At the EAM (force field) level, CoPt$_{3}$Cu$_{2}$ (P3m1) (under biaxial strain of -1.5% in the (11-20) plane) shows an energy difference ΔE with respect to the unstrained lattice of 4.997 meV per atom and an average in-plane normal stress (+ tensile, − compressive) of -4.079 GPa.
According to PBEsol, Ba2NbSnO6 (P4/mmm) (-1.5% biaxial strain in the (001) plane) has a calculated band-gap energy of 0.00 eV.
At the PBE level, hexagonal close-packed Ni (remark: without LO-TO splitting) shows a highest phonon wavenumber at q = 0 (without LO–TO splitting) of 299 cm-1.
According to SevenNet-l3i5 (machine-learned potential), Ti$_{4}$Nb$_{2}$C$_{3}$N$_{3}$ (Pm) (under biaxial strain of -0.8% in the (001) plane) has a volume per atom of 10.3 Å^3/atom.
At the LDA level, Ga$_{2}$Se$_{2}$Te (R-3m) shows a volume per atom of 22.4 Å^3/atom. Experimentally, Ga2Se2Te (I41md) has a volume of 28.26 Å³/atom (diffraction).
According to MEAM (force field), MnFe2 (Fmmm) (+1.5% shear strain between [001] and [100]) has an energy difference ΔE with respect to the unstrained lattice of 0.750 meV per atom and a tangential stress of 1.347 GPa.
According to PET-OMat-S (machine-learned potential), Al$_{2}$PSb (P-4m2) ([100] axis strained uniaxially by -2.4%) has a volume per atom of 24.9 Å^3/atom.
According to revPBE+D3(BJ), Ge$_{2}$SiC (P-4m2) (under biaxial strain of +2% in the (001) plane) has an average DOS within approximately ±0.2 eV of the Fermi level of 0.041 states/eV per atom, an energy difference ΔE with respect to the unstrained lattice of 7.851 meV per atom and an average in-plane normal stress (+ tensile, − compressive) of 3.758 GPa.
According to PBE+D3(BJ), MoNbSe$_{4}$ (P-6m2) (at 8 gigapascals) has a unit-cell parameter a of 3.258 Å, a unit cell dimension c of 11.92 Å, a theoretical density of 7.651 g cm⁻³, an average nearest-neighbor distance ⟨d$_{NN}$⟩ of 2.525 Å, a minimum distance from Se to its nearest neighbors of 2.506 Å and a first-shell Se bond distance (max.) of 2.544 Å.
At the PBEsol level, TiNiP$_{2}$S$_{6}$ (C2) (remark: doubtful) shows a m$_{e}$* of 1.28 m₀.
At the PBE level, CdSiN$_{2}$ (R3m) (at 16 gigapascals) shows a unit-cell parameter a of 3.047 Å, a unit cell dimension c of 17.01 Å, a theoretical density of 6.139 g cm⁻³, an average nearest-neighbor distance ⟨d$_{NN}$⟩ of 1.806 Å, a minimum distance from N to its nearest neighbors of 1.609 Å and a first-shell N bond distance (max.) of 1.871 Å.
According to PBEsol, PtPdTe2S2 (P2/m) has a formation energy from the elements of -0.36 eV/atom.
According to PBEsol, NiTi austenite has a unit-cell parameter a of 2.967 Å, a theoretical density of 6.772 g cm⁻³ and an average nearest-neighbor distance ⟨d$_{NN}$⟩ of 2.570 Å. When it is measured, a = 3.01 Å (CsCl type) and the density is 6.45 g/cm³ (austenite, typical value for wire).
According to PBEsol, SnGeSeTe (R3m) (+3% (0001) biaxial strain, out-of-plane dimension fixed) has an energy difference ΔE with respect to the unstrained lattice of 15.78 meV per atom and an average in-plane normal stress (+ tensile, − compressive) of 3.105 GPa.
At the SevenNet-0+D3(BJ) (machine-learned potential) level, Ru2Si3 (Pbcn) (+5.4% shear strain between [001] and [100]) shows an energy difference ΔE with respect to the unstrained lattice of 7.673 meV per atom and a tangential stress of 3.323 GPa.
At the PBE level, GaVGe$_{2}$ (P6$_{3}$mc) shows a formation energy from the elements of 0.32 eV/atom.